Simulation summary

SeTe7W4 (Pm); rVV10; theoretical largest gap near EF: 0.741 eV; theoretical E_LUMO − E_HOMO: 0.741 eV
S5Se3Sn4 (P1), neutral vacancy on the S sublattice (VS) (site 5 of 5), supercell of 24 atoms; HSE06@PBE; theoretical largest gap near EF: 0.997 eV; theoretical E_LUMO − E_HOMO: 0.997 eV [experimental value: undoped SnS1.25Se0.75 (alloy, P-3m1): optical gap = 1.71 eV (300 K, piezoreflectance)]
lanthanum oxyselenide (C2/m), neutral vacancy on the O sublattice (VO), biaxial ε∥ = +1% on (10-10), 30 atoms/cell; HSE06@PBE; theoretical largest gap near EF: 2.281 eV; theoretical E_LUMO − E_HOMO: 0.780 eV
ILi4N (R-3m), Ni on the Li site (NiLi) (4-fold site), 25% Ni doping; DFT-HSE06 (remark: doubtful); theoretical largest gap near EF: 1.382 eV
magnesium thiochromite (Fd-3m); DFT (LDA); theoretical largest gap near EF: 0.567 eV; theoretical E_LUMO − E_HOMO: 0.567 eV
NaBiTe2 (R-3m), Sn substituting for Bi, 1 in 7; DFT-HSE06; theoretical largest gap near EF: 0.730 eV; theoretical E_LUMO − E_HOMO: 0.211 eV; M_tot per cell: 1 Bohr magnetons; largest local spin magnetic moment μ_spin: 0.175 Bohr magnetons
MoSeTe (P-6m2), neutral Se-on-Te antisite, 24-atom cell; DFT (LDA); theoretical largest gap near EF: 0.581 eV; theoretical E_LUMO − E_HOMO: 0.581 eV
Ge3STe2 (Cm), neutral antisite S on the Ge sublattice (SGe) (site 3 of 3), supercell of 24 atoms; SCAN; theoretical largest gap near EF: 0.218 eV; theoretical E_LUMO − E_HOMO: 0.022 eV
orthorhombic tridymite (silicon(IV) oxide) (C2221), Ga on the Si site (GaSi), substitution level 1/12; DFT-HSE06; theoretical largest gap near EF: 6.477 eV; theoretical E_LUMO − E_HOMO: 0.310 eV; M_tot per cell: 1 Bohr magnetons; largest local spin magnetic moment μ_spin: 0.253 Bohr magnetons [experimental value: undoped SiO2 (quartz, P3121): band gap = 9.0 eV (approximate)]
scheelite lanthanum orthoniobate, Sn on the Nb site (SnNb), substitution level 1/4; LAK; theoretical largest gap near EF: 4.519 eV; theoretical E_LUMO − E_HOMO: 0.000 eV [experimental value: LaNbO4 (C2/c): optical gap = 4.35 eV (from a fit that allows for excitons, at an unstated temperature, by diffuse reflectance, on a powder)]
Cl8MnNa6 (Fm-3m); DFT-PBE; theoretical largest gap near EF: 2.547 eV; theoretical E_LUMO − E_HOMO: 2.547 eV
cubic caesium silver indium chloride, Se on the Cl site (SeCl), 16.7% Se doping; DFT-HSE06; theoretical largest gap near EF: 0.903 eV; theoretical E_LUMO − E_HOMO: 0.000 eV; M_tot per cell: 1 Bohr magnetons; largest local spin magnetic moment μ_spin: 0.543 Bohr magnetons
thallium arsenic selenide (R3m); B3LYP; theoretical largest gap near EF: 1.965 eV; theoretical E_LUMO − E_HOMO: 1.965 eV [experimental value: band gap = 1.3 eV]
MnO8Ti3 (P63mc), neutral antisite Mn on the Ti sublattice (MnTi), supercell of 24 atoms; HSE03; theoretical largest gap near EF: 2.753 eV; theoretical E_LUMO − E_HOMO: 2.753 eV; M_tot per cell: 9 Bohr magnetons; largest local spin magnetic moment μ_spin: 3.105 Bohr magnetons
antimony selenide iodide (Pnma), Br on the I site (BrI), substitution level 1/8; HSE06@PBE; theoretical largest gap near EF: 1.919 eV; theoretical E_LUMO − E_HOMO: 1.919 eV [experimental value: undoped SbSeI (Pnma): optical gap = 1.63 eV (optical absorption)]
CdZn2S2Se (P3m1); PBE0@PBE; theoretical largest gap near EF: 3.031 eV; theoretical E_LUMO − E_HOMO: 3.031 eV
Au2S3Sn (Cc), neutral vacancy on the Au sublattice (VAu) (site 2 of 2), supercell of 36 atoms; DFT-HSE06; theoretical largest gap near EF: 1.484 eV; theoretical E_LUMO − E_HOMO: 0.716 eV; M_tot per cell: 1 Bohr magnetons; largest local spin magnetic moment μ_spin: 0.265 Bohr magnetons
monoclinic KO3Cl (P21/m), neutral Cl vacancy, 40-atom cell; HSE06+D3(BJ) (remark: doubtful); theoretical largest gap near EF: 3.521 eV [experimental value: undoped KO3Cl (P21/m): band gap = 8.0 eV (reflection and photoemission yield spectra)]
LS2 (P2); DFT-r2SCAN; theoretical largest gap near EF: 5.740 eV; theoretical E_LUMO − E_HOMO: 5.740 eV
Mo3S4Se2, neutral vacancy on the Se sublattice (VSe) in a sheet, supercell of 36 atoms; DFT-HSE06; theoretical largest gap near EF: 1.610 eV; theoretical E_LUMO − E_HOMO: 1.610 eV
willemite-II trisilicon tetranitride (I-43d), C on the N site (CN), substitution level 1/16; PBE0@PBE (remark: doubtful); theoretical largest gap near EF: 2.977 eV; M_tot per cell: 1 Bohr magnetons [experimental value: undoped Si3N4 (amorphous): band gap = 5.0 eV (stoichiometric)]
MgO2Zn (Cm); DFT-PBEsol; theoretical largest gap near EF: 1.581 eV; theoretical E_LUMO − E_HOMO: 1.581 eV [experimental value: Mg0.5Zn0.5O (alloy): band gap = 4.5 eV (film, metastable solid solution)]
SnSiO4 (Cmmm), F substituting for O (next to 2 Si), under +1% of biaxial strain in the (001) plane ({001} on the underlying tetragonal axes), 6.25% F; PBE+D3(BJ); theoretical largest gap near EF: 1.308 eV; theoretical E_LUMO − E_HOMO: 0.000 eV
rock-salt magnesium monosulfide, neutral vacancy on the S sublattice (VS), supercell of 32 atoms; DFT-PBEsol; theoretical largest gap near EF: 1.291 eV; theoretical E_LUMO − E_HOMO: 1.291 eV
silver orthovanadate (P-1), Pb on the Ag site (Pb_Ag) (4-fold site), substitution level 1/12; r2SCAN+rVV10; theoretical largest gap near EF: 0.504 eV; theoretical E_LUMO − E_HOMO: 0.000 eV
Ge2SSe3 (C2), As on the Se site (AsSe) (site 1 of 2), 4.17% As doping; HSE06@PBE; theoretical largest gap near EF: 1.427 eV; theoretical E_LUMO − E_HOMO: 1.427 eV; M_tot per cell: 1 Bohr magnetons; largest local spin magnetic moment μ_spin: 0.285 Bohr magnetons
molybdenite (moly disulfide) (P63/mmc), neutral Mo interstitial (Mo_i), supercell of 24 atoms; DFT (LDA); theoretical largest gap near EF: 0.212 eV; theoretical E_LUMO − E_HOMO: 0.000 eV
O6PbSrTi2 (Pmm2), neutral O interstitial (O_i), supercell of 30 atoms; DFT-PBEsol; theoretical largest gap near EF: 2.146 eV; theoretical E_LUMO − E_HOMO: 2.146 eV [experimental value: Pb0.5Sr0.5TiO3 (alloy): optical gap = 3.55 eV (film)]
pyrite-type ruthenium ditelluride; DFT-HSE06; theoretical largest gap near EF: 0.942 eV; theoretical E_LUMO − E_HOMO: 0.942 eV [experimental value: band gap = 0.39 eV (single crystal, optical absorption)]
K2NbO6Ta (Fm-3m), neutral vacancy on the Nb sublattice (VNb), supercell of 40 atoms; B3LYP (remark: doubtful: the moment doesn't fit the electron count, so bands are partly filled on this k-mesh); theoretical largest gap near EF: 0.918 eV; theoretical E_LUMO − E_HOMO: 0.000 eV; M_tot per cell: 3.747 Bohr magnetons; largest local spin magnetic moment μ_spin: 0.437 Bohr magnetons [experimental value: undoped KTa0.5Nb0.5O3 (alloy): band gap = 3.6 eV]
gallium monoselenide, Sn on the Ga site (SnGa) in a sheet, substitution level 1/18; DFT-HSE06; theoretical largest gap near EF: 1.703 eV; theoretical E_LUMO − E_HOMO: 0.240 eV; M_tot per cell: 1 Bohr magnetons; largest local spin magnetic moment μ_spin: 0.142 Bohr magnetons
Al2As5Ga3 (P1); DFT-HSE06; theoretical largest gap near EF: 1.651 eV; theoretical E_LUMO − E_HOMO: 1.651 eV [experimental value: Al0.40Ga0.60As (alloy, F-43m): band gap = 1.92 eV (film, 296 K, band-edge photoluminescence peak energy, composition by AES)]